Simulation summary

half-Heusler TaFeSb; WC; electron band mass: 0.34 mₑ
tetragonal InSn$_3$ (I4/mmm, tetragonal); PBE+D3(BJ); V/N: 27.3 Å³/atom
wurtzite aluminum nitride, ε$_{biax}$ = +0.5% in the (0001) plane; PBEsol on HSE06 bands+SOC; directionally averaged electron mobility at 300 K: 780.7 cm2/V·s; mean μ$_e$ in the strained plane at 300 K: 911.2 cm2/V·s; mobility of electrons along the normal to the strained plane at T = 300 K: 519.7 cm2/V·s; hole mobility μ$_h$ at 300 K (averaged over directions): 73.45 cm2/V·s; average hole mobility in the strained plane at 300 K: 29.57 cm2/V·s; hole mobility μ$_⊥$ at 300 K (perpendicular to the strain plane): 161.2 cm2/V·s; vs experiment: unstrained AlN (P63mc): electron mobility 426 cm²/(V s); unstrained AlN (wurtzite, P63mc): hole mobility 14 cm²/(V s) (highest value)
trigonal TiSiC$_2$ (P3m1, trigonal), +2.25% strain applied along the [11$\bar{2}$0] axis; GGA-PBEsol; bulk elastic modulus: 169 GPa
cubic MoV$_2$ (Fd$\bar{3}$m, cubic); r²SCAN; density of electronic states g(E) within roughly 0.2 eV on either side of the Fermi level: 0.558 states/eV per atom; shear modulus (VRH average): 80.96 GPa; modulus of elasticity (Hill average): 216.9 GPa; C$_{11}$: 339.9 GPa; C$_{12}$: 168.5 GPa; C$_{44}$: 77.94 GPa
tetragonal GaAl$_2$P$_3$ (I$\bar{4}$m2, tetragonal), -0.8% strain applied along the [001] axis; r2SCAN+D3(BJ); calculated E$_g$: 1.87 eV
rhombohedral RbTlO$_2$ (R$\bar{3}$m, rhombohedral); PBE0@PBE; calculated smallest valence-to-conduction band gap at the same k-point: 2.870 eV
hexagonal close-packed zirconium, at 1.5 GPa; GGA-PBEsol; bulk elastic modulus: 103 GPa; vs experiment: Zr (alpha (hcp), P63/mmc) at ambient pressure: bulk modulus 93.55 GPa (hydrostatic synchrotron XRD in diamond anvil cell)
hcp magnesium, ε$_{biax}$ = -3% in the (0001) plane; PET-OMAD-S (machine-learned potential); V/N: 21.4 Å³/atom; vs experiment: unstrained Mg (P63/mmc): volume 23.24 Å³/atom (diffraction)
cubic boron antimonide; GW (G0W0@PBE); calculated smallest valence-to-conduction band gap at the same k-point: 3.283 eV
hexagonal MgAuSn (P6$_3$mc, hexagonal), in the YAuSn lattice; GGA-PBEsol; density of electronic states g(E) within roughly 0.2 eV on either side of the Fermi level: 0.485 states/eV per atom; direction-averaged ω$_p$: 6.299 eV; intraband plasma energy for polarisation parallel to the basal plane: 5.989 eV; ħω_p,c: 6.877 eV; (ρλ)_avg over directions: 11.18 10⁻¹⁶ Ω m²; ρλ figure of merit for basal-plane transport: 12.82 10⁻¹⁶ Ω m²
hexagonal beryllium (P6$_3$/mmc, hexagonal), ε$_{biax}$ = -1.5% in the (10$\bar{1}$0) plane; GGA-PBE; density of electronic states g(E) within roughly 0.2 eV on either side of the Fermi level: 0.060 states/eV per atom; direction-averaged ω$_p$: 5.744 eV; (ρλ)_avg over directions: 18.94 10⁻¹⁶ Ω m²; strain energy per atom: 4.034 meV atom⁻¹; average in-plane stress (σ$_{xx}$ + σ$_{yy}$)/2 (tensile > 0): -5.333 GPa
B2 MgLa (Pm-3m); GGA-PBEsol; density of electronic states g(E) within roughly 0.2 eV on either side of the Fermi level: 1.006 states/eV per atom; average band velocity magnitude at E$_F$: 3.628 10⁵ m/s; direction-averaged ω$_p$: 3.829 eV; (ρλ)_avg over directions: 14.26 10⁻¹⁶ Ω m²
HfSiC2 (P-4m2), +2% biaxial strain in the (001) plane; PET-MAD-S 1.6 (machine-learned potential); V/N: 13.0 Å³/atom
orthorhombic VMoN$_2$ (Imm2, orthorhombic); r²SCAN; calculated E$_g$: 0.00 eV
rhombohedral RuMo (R$\bar{3}$m, rhombohedral); GGA-PBEsol (remark: without LO-TO splitting); highest-frequency Γ mode without LO–TO splitting: 161 cm⁻¹
α-sodium cobalt oxide, ε$_{biax}$ = +1% in the (0001) plane; PET-OMAD-S (machine-learned potential); V/N: 9.4 Å³/atom
orthorhombic barium monosilicide (Cmcm, orthorhombic); PET-OMAD-S (machine-learned potential); formation energy from the elements: -0.46 eV per atom; vs experiment: formation enthalpy -100.2 kJ/mol (powder, Knudsen effusion vapour pressures)
HgF2 (Fm-3m), at 1.5 GPa; r²SCAN; hole effective mass (harmonic mean over directions): 2.490 mₑ
In2PAs (R-3m); LDA; formation energy from the elements: -0.05 eV per atom
rhombohedral AlBN$_2$ (R3m, rhombohedral), ε$_{biax}$ = -1.6% in the (0001) plane; SevenNet-0 (machine-learned potential); strain energy per atom: 7.084 meV atom⁻¹; average in-plane stress (σ$_{xx}$ + σ$_{yy}$)/2 (tensile > 0): -8.973 GPa
defect chalcopyrite mercury gallium telluride; PET-OMAD-S (machine-learned potential); bulk elastic modulus: 29 GPa
cubic TaNb (Pm$\bar{3}$m, cubic); r²SCAN; formation energy from the elements: 0.01 eV per atom
TiH2 (P42/mnm); PET-OMat-S (machine-learned potential) (remark: doubtful: it relaxed to a cell whose proportions differ from the given one's by over 8%); energy difference ΔE with respect to the fluorite structure: 229.4 meV atom⁻¹